{"formula": "CdHfN2", "sg": "I41/amd", "xc": "DFT-PBEsol", "volume [A^3/atom]": 12.5}
{"formula": "KNaCa2Br6", "sg": "R3", "case": "on the lattice of KNaSr2Br6", "xc": "DFT-PBEsol", "remark": "without LO-TO splitting", "ω_max(Γ) [cm⁻¹]": 186}
{"formula": "Mg2Rh3In", "sg": "Cmmm", "case": "uniaxially strained by -1.5% along [100]", "xc": "DFT-PBEsol", "density of states N(E) averaged over approximately E_F ± 0.2 eV [states/eV per atom]": 0.406, "strain energy per atom [meV/atom]": 2.084, "applied uniaxial stress (σ > 0 for tension) [GPa]": -2.969}
{"formula": "Mg4AlSn", "sg": "P4/mmm", "xc": "r2SCAN+SOC", "volume [A^3/atom]": 25.0}
{"formula": "MgAu3In2", "sg": "P-3m1", "xc": "r2SCAN+SOC", "calculated E_g [eV]": 0.00}
{"formula": "LiNi3", "sg": "Pm-3m", "xc": "DFT-PBEsol", "density of states N(E) averaged over approximately E_F ± 0.4 eV [states/eV per atom]": 1.351, "spin polarization ratio near the Fermi energy [%]": -32.03, "highest Gamma-point phonon wavenumber of the calculated cell [cm⁻¹]": 495.4, "maximum atom-resolved spin moment [Bohr magnetons]": 0.472}
{"formula": "Ti2Si2TeSe", "sg": "P4mm", "xc": "DFT-r2SCAN", "remark": "doubtful: it relaxed to a cell whose proportions differ from the given one's by over 8%", "lowest zone-centre optic mode frequency (negative when imaginary) [cm⁻¹]": 84.83}
{"formula": "WInO4", "sg": "P21/c", "case": "uniaxially strained by -1.2% along [100]", "xc": "r2SCAN-L", "density of states N(E) averaged over approximately E_F ± 0.4 eV [states/eV per atom]": 0.412}
{"formula": "HfSn3O8", "sg": "I-42m", "xc": "DFT-PBEsol", "volume [A^3/atom]": 11.3}
{"formula": "In2CuGa3O6", "sg": "C2/m", "xc": "DFT-PBEsol", "density of states N(E) averaged over approximately E_F ± 0.4 eV [states/eV per atom]": 0.213}
{"formula": "Rb2P3N3", "sg": "Fmmm", "xc": "PET-OMat-S+D3(BJ) (machine-learned potential)", "remark": "doubtful: it relaxed to a cell whose proportions differ from the given one's by over 8%", "formation energy per atom [eV per atom]": 0.05}
{"formula": "AgCu2SbTe4", "sg": "I-42m", "case": "+1.5% biaxial (110) strain at constant perpendicular cell length", "xc": "MACE-MPA-0 (machine-learned potential)", "remark": "without LO-TO splitting", "ω_max(Γ) [cm⁻¹]": 146}
{"formula": "Ti6Nb3Ni2Pd", "sg": "Cmmm", "xc": "DFT-PBEsol", "remark": "doubtful: it relaxed to a cell whose proportions differ from the given one's by over 8%", "formation energy per atom [eV per atom]": -0.23}
{"formula": "AuIn2Ga", "sg": "R3m", "xc": "PET-OMAD-S (machine-learned potential)", "formation energy per atom [eV per atom]": -0.06}
{"formula": "TeO3", "sg": "R-3c", "case": "-4.5% biaxial strain in the (11-20) plane, other dimensions held", "xc": "evGW0@PBEsol", "calculated E_g [eV]": 4.10, "measured": "unstrained TeO3 (VF3-type rhombohedral (phase I, beta-TeO3), R-3c): band gap 3.25 eV (powder)"}
{"formula": "Hf2MoSb", "sg": "P4/mmm", "xc": "PET-OMat-S (machine-learned potential)", "bulk modulus [GPa]": 134}
{"formula": "Ba2Y2O5", "sg": "C2/m", "case": "-3% uniaxial strain along [100]", "xc": "BEEF-vdW", "calculated E_g [eV]": 2.97}
{"formula": "KIBr2", "sg": "P63/mmc", "xc": "DFT-r2SCAN", "volume [A^3/atom]": 48.8}
{"formula": "Cs3KSe2", "sg": "P-4m2", "case": "at the lattice parameters of Cs3KS2", "xc": "DFT-HSE06", "calculated E_g [eV]": 2.72}
{"formula": "SrHN", "sg": "I4mm", "xc": "r2SCAN+D3(BJ)", "formation energy per atom [eV per atom]": -0.86}
{"formula": "AgCuIn2Te4", "sg": "I-4", "case": "at 1 GPa", "xc": "DFT-r2SCAN", "lowest zone-centre optic mode frequency (negative when imaginary) [cm⁻¹]": 37.83}
{"formula": "PoAlGaSe4", "sg": "I-4", "xc": "r2SCAN+D4", "remark": "without LO-TO splitting", "ω_max(Γ) [cm⁻¹]": 387}
{"formula": "FeAuF6", "sg": "R-3", "case": "-0.8% isotropic strain within the (10-10) plane", "xc": "DFT-HSE06", "lowest zone-centre optic mode frequency (negative when imaginary) [cm⁻¹]": 90.31}
{"formula": "cubic antiperovskite Sr3GeO", "case": "at the lattice parameters of Sr3SnO", "xc": "DFT-r2SCAN", "remark": "doubtful", "lowest zone-centre optic mode frequency (negative when imaginary) [cm⁻¹]": 29.90}